Simulation summary

- Mg2MnPI3 (P3m1): r²SCAN+rVV10 largest atomic moment 3.88 μB, magnetisation 0.00 T, lead of parallel spins over the best other order -400.6 meV per magnetic atom
- MnPdSi2Th (P42/mmc, tetragonal): r2SCAN (remark: the magnetic order is undecided) largest atomic moment 3.43 μB, magnetisation 0.00 T, size of the spin polarisation at Fermi level 0.0 %, lead of parallel spins over the best other order -3.4 meV per magnetic atom
- ClFe3O6Sr2 (P21, monoclinic): r2SCAN (remark: the magnetic order is undecided) largest atomic moment 3.47 μB, magnetisation 0.00 T, lead of parallel spins over the best other order -454 meV per magnetic atom
- Mn2O6Sn (P42/mnm, tetragonal): r²SCAN+rVV10 largest atomic moment 2.45 μB, magnetisation 0.00 T, lead of parallel spins over the best other order -42.8 meV per magnetic atom
- Cl6MnRb2 (Fm-3m, cubic): r²SCAN+U+rVV10 largest atomic moment 3.16 μB, magnetisation 0.00 T, lead of parallel spins over the best other order -3 meV per magnetic atom
- NaMn2ScO6 (Pmmn): r2SCAN largest atomic moment 2.34 μB, magnetisation 0.00 T, lead of parallel spins over the best other order -47.5 meV per magnetic atom
- MgMnSiO4 (Pc): PBE largest atomic moment 3.94 μB, magnetisation 0.00 T, lead of parallel spins over the best other order -10 meV per magnetic atom
- AsMnRh (P-62m, hexagonal): r2SCAN largest atomic moment 3.94 μB, magnetisation 0.00 T, size of the spin polarisation at Fermi level 0.0 %, lead of parallel spins over the best other order -15 meV per magnetic atom; vs measured: ordered moment 3.55 μB (for Mn, roughly, at 6 K, by neutron diffraction)
- I3RbV (P63/mmc, hexagonal): r²SCAN+rVV10 largest atomic moment 2.60 μB, magnetisation 0.00 T, lead of parallel spins over the best other order -88 meV per magnetic atom; vs measured: ordered moment 1.4 μB (for V, extrapolated to 0 K)
- Ni2SiW (P3m1, trigonal): r2SCAN largest atomic moment 0.38 μB, magnetisation 0.13 T, size of the spin polarisation at Fermi level 20 %, lead of parallel spins over the best other order 1 meV per magnetic atom
- Hg2NiO6W (P1, triclinic): r2SCAN largest atomic moment 1.57 μB, magnetisation 0.00 T
- CuO5Pb4 (C2/m, monoclinic): r2SCAN largest atomic moment 0.62 μB, magnetisation 0.00 T, lead of parallel spins over the best other order -10 meV per magnetic atom